When cubic cesium lead trifluoride [Pm-3m, no. 221] is calculated with GGA-PBEsol, the density is 5.948 g/cm³, the mean distance to the nearest neighbour is 2.601 Å, the lattice constant a is 4.804 Å and the mean distance from the Pb site to its 6 nearest neighbours is 2.402 Å. When it is measured, the density is 6 g/cm³ and a = 4.8 Å.
When CdGa2S4 [Fd-3m] (+2.4% uniaxial strain along [001]) is calculated with r²SCAN, the density is 4.448 g/cm³, the mean distance to the nearest neighbour is 2.465 Å, the shortest distance from S to its first shell of neighbours is 2.458 Å, the longest distance from S to its first shell of neighbours is 2.510 Å and the mean transverse strain is -1.022 %. Measurements on unstrained CdGa2S4 (defect chalcopyrite, I-4) find a density of 4.03 g/cm³.
We ran GGA-PBEsol on Mg2HgSeTe2 [P3m1] and found that its hole mass (harmonic mean over directions) is 0.170 m_e, its shear modulus (Hill average) is 12.94 GPa, its Young's modulus (Hill average) is 35.06 GPa, its elastic constant C11 is 63.79 GPa and its elastic constant C12 is 32.65 GPa.
When Fe2SSe [P-6m2, no. 187] (at 4 GPa) is calculated with PET-OMAD-S (machine-learned potential), the volume is 12.4 Å³ per atom.
We ran r²SCAN on CoNiGeSi [P21/m, no. 11] (remark: doubtful: it includes the strain energy of another functional's geometry) and found that its formation energy is -0.31 eV per atom.
When Sn6SiO8 [P63mc, no. 186] is calculated with GGA-PBE (remark: doubtful: it includes the strain energy of another functional's geometry), the formation energy is -1.47 eV per atom.
When Sc3InN4 [P-43m, no. 215] is calculated with rev-vdW-DF2 (remark: doubtful), the hole mass (harmonic mean over directions) is 3.562 m_e.
When ScZnInO4 [R3m, no. 160] is calculated with mBJ, the theoretical smallest direct gap is 3.349 eV.
When TiPtIr2Si4 [Pm, no. 6] (at 10 GPa) is calculated with r²SCAN, the density of states within about 0.2 eV of the Fermi level is 0.388 states/eV per atom.
We ran PET-OMAD-S+D3(BJ) (machine-learned potential) on lithium metathiogermanate [Cc, no. 9] (+1.12% shear strain between [001] and [010]) and found that its energy relative to the unstrained cell is 0.160 meV/atom and its shear stress is 0.245 GPa.
When zinc blende magnesium telluride is calculated with GGA-PBE, the volume is 34.4 Å³ per atom. Experimentally, MgTe (P63mc) has a volume of 32.42 Å³/atom (diffraction).
When Ti5SSe5Te4 [P3m1, no. 156] is calculated with PBE+D3(BJ) (remark: doubtful: the average over energy may be far from the value at the Fermi level itself, and can even change the other way), the density of states within about 0.4 eV of the Fermi level is 0.436 states/eV per atom.
When RbLiF2 [C2/c, no. 15] (-1% uniaxial strain along [100]) is calculated with HSE06@PBE, the theoretical smallest direct gap is 8.680 eV.
We ran GGA-PBE on Ru3Rh2 [C2/m, no. 12] (+2.25% shear strain between [001] and [010]) and found that its density of states within about 0.2 eV of the Fermi level is 1.038 states/eV per atom, its energy relative to the unstrained cell is 3.038 meV/atom and its shear stress is 3.144 GPa.
We ran PET-OMat-S (machine-learned potential) on ZrWN2 [Imm2, no. 44] and found that its formation energy is -0.98 eV per atom.
When Rb3Co2Ta3O12 [P-62m, no. 189] is calculated with r²SCAN, the magnetic moment is 0.00 μB per atom.
We ran LDA on manganese aluminum [Pm-3m, no. 221] (remark: not the ground state) and found that its magnetic moment is 0.00 μB per atom.
We ran PW91 on Sn5SiGe6 [P31m, no. 157] (+1% biaxial strain in the (0001) plane) and found that its volume is 29.0 Å³ per atom.
We ran LDA on La2NiTiO6 [P4/mmm] (remark: doubtful) and found that its largest spin moment on one atom is 0.000 μB. Experiment gives La2NiTiO6 (P21/c) an ordered moment of 2.05 μB (for Ni, 1.5 K, neutron powder diffraction).
When beta-YDS [C2/m, no. 12] (+3% uniaxial strain along [001]) is calculated with r²SCAN, the lattice constant a is 6.836 Å, the lattice constant b is 8.880 Å, the lattice constant c is 4.877 Å, the density is 3.966 g/cm³, the mean distance to the nearest neighbour is 1.744 Å and the shortest distance from O to its first shell of neighbours is 1.628 Å. In experiments on Y2Si2O7 (C2/m), a = 6.9, b = 8.98, c = 4.72 Å (on the paper's own axes). In experiments on unstrained Y2Si2O7 (β, C2/m), the density is 4.02 g/cm³ (theoretical (X-ray) density).
We ran GW (G0W0 from LDA) on 1T-PtS2 [P-3m1] (-2.4% biaxial strain in the (0001) plane) and found that its theoretical band gap is 1.10 eV. Experimentally, unstrained PtS2 (P-3m1) has a band gap of 0.7 eV (powder, quoted from Hulliger).
When CuInSSe [Pmm2] is calculated with GGA-PBEsol, the volume is 22.4 Å³ per atom.
When NbWS3Se [P3m1] (-2.4% biaxial strain in the (0001) plane) is calculated with optB88-vdW, the density of states within about 0.2 eV of the Fermi level is 0.436 states/eV per atom.
We ran rVV10 on AuCd [Pm-3m, no. 221] (on the lattice of AuZn) (remark: without LO-TO splitting) and found that its highest zone-center phonon is 173 cm⁻¹.
We ran HSE06@PBE on Ga2AlN3 [P3m1, no. 156] (+0.75% biaxial strain in the (0001) plane) and found that its theoretical smallest direct gap is 3.638 eV. In the lab, Ga2AlN3 (alloy, P63mc) shows a band gap of 4.09 eV (film, photoluminescence peak).
When β-Li3PO4 [Pmn21] (-0.75% biaxial strain in the (100) plane) is calculated with GGA-PBE, the energy relative to the unstrained cell is 0.638 meV/atom and the mean in-plane stress, positive in tension is -1.002 GPa.
We ran PET-OMAD-S (machine-learned potential) on Ti3VSi2Ge2 [Pmmm, no. 47] and found that its formation energy is -0.48 eV per atom.
When bcc niobium metal (+2% biaxial strain in the (001) plane) is calculated with WC, the theoretical band gap is 0.00 eV. Experimentally, unstrained Nb (Im-3m) has a band gap of 0 eV (a metal, no gap).
When La2MgIn9 [P-3m1, no. 164] (-1.5% biaxial strain in the (0001) plane) is calculated with r2SCAN+rVV10, the density of states within about 0.4 eV of the Fermi level is 0.436 states/eV per atom.
We ran PBE+D3(BJ) on Nb4S5Se3 [P3m1, no. 156] (+3% biaxial strain in the (0001) plane, other dimensions held) and found that its energy relative to the unstrained cell is 22.81 meV/atom and its mean in-plane stress, positive in tension is 6.021 GPa.
We ran WC on MnFePtPd [Pmmm] (on the lattice of MnFePtNi) and found that its magnetic moment is 1.64 μB per atom.
When zinc-blende AlAs [F-43m] is calculated with PBE+D3+SOC, the theoretical band gap is 1.44 eV. In experiments on it, the band gap is 2.16 eV.